Simulation summary

Calculations on Zr2PdNi3In2 (P-4m2, #115) with vdW-DF3-opt1 yield a mean atomic volume of 15.8 Å^3/atom.
With r²SCAN, we obtain for NbMoAl6 (P4/mmm, #123) (uniaxial strain ∥ [001]: -4.5%) a mean atomic volume of 14.9 Å^3/atom.
Calculations on BaIn2O4 (P2_1/m, #11) with GGA-PBEsol yield a mean atomic volume of 15.6 Å^3/atom. As measured, BaIn2O4 (P21/c) has a volume of 14.68 Å³/atom (diffraction).
Calculations on Ni (biaxially strained by +1.5% in the (110) plane) with OFR2 yield a mean atomic volume of 10.6 Å^3/atom. In experiments on unstrained Ni (Fm-3m), the volume is 10.94 Å³/atom (293 K, diffraction).